r2SCAN meta-GGA run on ordered Cd0.25Hg0.75Te (space group R3m) finished: bulk modulus B0 = 40 GPa
PET-OMat-S (machine-learned potential) run on YCo2As2 (space group I4/mmm) finished: bulk modulus B0 = 115 GPa
HSE06 hybrid DFT run on Ac2SeH4 (space group R-3m) finished: bulk modulus B0 = 66 GPa
GGA-PBEsol run on KPbTa2O6 (space group Fm-3m) finished: bulk modulus B0 = 206 GPa
r2SCAN meta-GGA run on Hg2Tl4SeO (space group P2/m) (remark: doubtful: it relaxed to a cell whose proportions differ from the given one's by over 8%) finished: bulk modulus B0 = 16 GPa
PET-OMAD-S (machine-learned potential) run on Li2Al2SeS3 (space group P1), P1 order with 58% unlike pairs finished: bulk modulus B0 = 45 GPa
r2SCAN meta-GGA run on LuIn3C3 (space group P6_3/mmc) finished: bulk modulus B0 = 124 GPa
HSE06 hybrid DFT run on TaNb2N3 (space group R32) finished: bulk modulus B0 = 359 GPa
GGA-PBEsol run on ScSb (space group P6_3/mmc) finished: bulk modulus B0 = 71 GPa; vs experiment: ScSb (Fm-3m): bulk modulus 58 GPa (powder, synchrotron X-ray diffraction under pressure)
rVV10 run on Bi2Sb2Te3 (space group R-3m) finished: bulk modulus B0 = 36 GPa
Stillinger-Weber (force field) run on Hg3ZnS2Se2 (space group P3m1) finished: bulk modulus B0 = 65 GPa
MACE-MPA-0 (machine-learned potential) run on Ta6TiV3Ag2 (space group I4mm) (remark: doubtful: it relaxed to a cell whose proportions differ from the given one's by over 8%) finished: bulk modulus B0 = 139 GPa
SevenNet-0 (machine-learned potential) run on KUF6 (space group R-3) finished: bulk modulus B0 = 14 GPa
GGA-PBEsol run on NbGa12 (space group Im-3) finished: bulk modulus B0 = 78 GPa
PET-OMat-S (machine-learned potential) run on TiV3Sn2Ge2 (space group P3m1) finished: bulk modulus B0 = 108 GPa
PET-OMAD-S (machine-learned potential) run on K2Ca2SbBi (space group P4mm) finished: bulk modulus B0 = 18 GPa
PET-OMat-S (machine-learned potential) run on ordered Si0.125Ge0.875 (space group P-4m2) finished: bulk modulus B0 = 59 GPa
MACE-MPA-0 (machine-learned potential) run on ZrMoGaC (space group P3m1) finished: bulk modulus B0 = 126 GPa
EAM (force field) run on ZrPt5Ag2 (space group I4/mmm) finished: bulk modulus B0 = 158 GPa
SevenNet-0 (machine-learned potential) run on GaScO3 (space group Cmcm) finished: bulk modulus B0 = 195 GPa
GGA-PBEsol run on MgSbTe2Cl (space group C2/m) finished: bulk modulus B0 = 26 GPa
SevenNet-l3i5 (machine-learned potential) run on CoPtAl2 (space group P1) finished: bulk modulus B0 = 173 GPa
SevenNet-l3i5+D3(BJ) (machine-learned potential) run on Al2Si4Se11 (space group P-1) finished: bulk modulus B0 = 19 GPa
GGA-PBEsol run on VWB4 (space group Pmma) finished: bulk modulus B0 = 320 GPa